Task: estimate the PBEsol result for tetragonal RuCo2Ni2Al5 (space group P4mm).
Answer: formation energy -0.64 eV per atom

Q: What does PBEsol+DMFT give for Ti5Te4 (space group I4/m)?
A: The largest local d moment surviving at long times in the paramagnet is 0.253 μ_B and the highest instantaneous on-site magnetic moment of the d electrons is 1.705 μ_B.

Task: estimate the HISS result for tetragonal CaRuSn(100) (space group P4/nmm) (13.5 Å film).
Answer: near-Fermi-level density of states (DOS, window half-width ≈ 0.2 eV) 0.291 states/eV per atom

Task: estimate the PBEsol result for tetragonal VMoRu (space group P4/nmm).
Answer: atomic volume 13.9 Å^3/atom

Task: estimate the HSE06 result for triclinic Rh2Pd13(001) (space group P-1) (7.6 Å film).
Answer: calculated band gap 0.00 eV

Q: What does r2SCAN give for tetragonal Fe2Co2Pd(101) (space group I4/mmm) (10.9 Å film)?
A: The work function is 4.31 eV.

Q: What does HSE06 give for trigonal NaRhS2(11-20) (space group P-3m1) (9.0 Å film)?
A: The ionization potential (IP) is 5.25 eV.

Q: What does vdW-DF give for Pd5Au2Al (space group I4/mmm)?
A: The near-Fermi-level density of states (DOS, window half-width ≈ 0.4 eV) is 0.660 states/eV per atom.

Q: What does HSE06 give for the neutral point defect Mo(Ti) (12-fold site) in orthorhombic Ti3WMo2B4 (space group Amm2) (30-atom cell)?
A: The near-Fermi-level density of states (DOS, window half-width ≈ 0.4 eV) is 0.242 states/eV per atom.

Q: What does PBEsol give for monoclinic FeCo2 (space group C2/m)?
A: The calculated band gap is 0.00 eV.

Q: What does HISS+SOC give for zircon-type lutetium vanadate?
A: The calculated minimum direct band gap is 5.305 eV.
As measured, it has a band gap of 3.79 eV (normal-incidence reflectance maximum).

Q: What does GW (G0W0 from HSE06) give for macedonite (lead titanium oxide)?
A: The optical transition energy (median) is 8.058 eV.

Task: estimate the r2SCAN result for trigonal MgCd2Se3(10-10) (space group P-3m1) (3.4 Å film).
Answer: electron affinity χ 4.33 eV

Task: estimate the PBEsol result for the (11-20) surface of Ga3AlP2Sb2 (space group R3m) (6.1 Å film).
Answer: near-Fermi-level density of states (DOS, window half-width ≈ 0.2 eV) 0.111 states/eV per atom

Task: estimate the HSE06+D3 result for a 2D sheet of orthorhombic Zr2S3Se (space group Pmn21) (4 layers).
Answer: energy of cleavage 0.24 J m⁻²

Q: What does HSE06 give for the point defect Ba(Rb) in orthorhombic rubidium copper trifluoride (RbCuF3) (space group Cmmm) (1 in 6) (remark: doubtful: it relaxed to a cell whose proportions differ from the given one's by over 8%)?
A: The near-Fermi-level density of states (DOS, window half-width ≈ 0.4 eV) is 0.192 states/eV per atom.

Q: What does LDA give for a 2D sheet of trigonal Mn2GeI6 (space group P-31m) (1 layer) (remark: not the ground state)?
A: The ionization potential (IP) is 5.54 eV.

Task: estimate the LAK result for the point defect Nb(Al) in MoSi2-type Cr2Al (1 in 9) (remark: doubtful: it includes the strain energy of another functional's geometry).
Answer: energy of substitution 0.74 eV

Task: estimate the r²SCAN+SOC result for cubic CaScZnGa(110) (space group F-43m) (4.9 Å film) (remark: doubtful: it includes the strain energy of another functional's geometry).
Answer: E_surf 0.73 J m⁻²

Q: What does PET-OMAD-S (machine-learned potential) give for orthorhombic Cu12GaGe3 (space group Fmm2)?
A: The transverse elastic wave velocity in the polycrystal is 2.206 km/s and the ΘD (elastic) is 321.0 K.

Task: estimate the HSE06+D3 result for LaFI2 (space group P63/mmc).
Answer: calculated minimum direct band gap 3.762 eV

Q: What does r2SCAN give for a (11-20) thin film of Ba2AuCu (about 9 Å thick)?
A: The near-Fermi-level density of states (DOS, window half-width ≈ 0.2 eV) is 0.654 states/eV per atom.

Q: What does rVV10 give for monoclinic Hf2ZrTiTe8 (space group C2/m)?
A: The calculated band gap is 0.00 eV.

Task: estimate the HSE06 result for the (11-20) surface of CrCdO6I (space group P312) (10.2 Å film) (remark: not the ground state).
Answer: E_surf 0.94 J m⁻²

Task: estimate the HSE06 result for monoclinic Zn2GeSi2O8 (space group C2/m) (remark: doubtful: it includes the strain energy of another functional's geometry).
Answer: formation energy -2.07 eV per atom

Task: estimate the PBEsol result for the point defect Ga(Zn) in trigonal BaLaAu2Zn2 (space group P-3m1) (1 in 8).
Answer: energy of substitution -0.33 eV

Task: estimate the LDA result for Ca2AuGa (space group P4/mmm).
Answer: near-Fermi-level density of states (DOS, window half-width ≈ 0.2 eV) 0.552 states/eV per atom

Task: estimate the SevenNet-0 (machine-learned potential) result for tetragonal TaWMo3 (space group I4mm).
Answer: K0 236 GPa

Q: What does MACE-MPA-0 (machine-learned potential) give for the point defect Al(Sn) (next to 3 Pd and 3 Rh) in trigonal La2Rh3PdSn2 (space group P3m1) (1 in 8)?
A: The energy of substitution is -0.15 eV.

Q: What does PBEsol give for Ba2BiI (space group R-3m)?
A: The lowest zone-center optical phonon frequency (negative if imaginary) is 53.72 cm-1.

Task: estimate the r2SCAN result for the neutral point defect V(Zr) (11-fold site) in trigonal Zr6PdTe2 (space group P31m) (27-atom cell).
Answer: near-Fermi-level density of states (DOS, window half-width ≈ 0.4 eV) 0.706 states/eV per atom

Q: What does MACE-MPA-0 (machine-learned potential) give for the point defect O(N) (next to 1 Hf and 5 Ti) in triclinic HfTi5N4 (space group P-1) (1 in 12)?
A: The energy of substitution is -1.15 eV.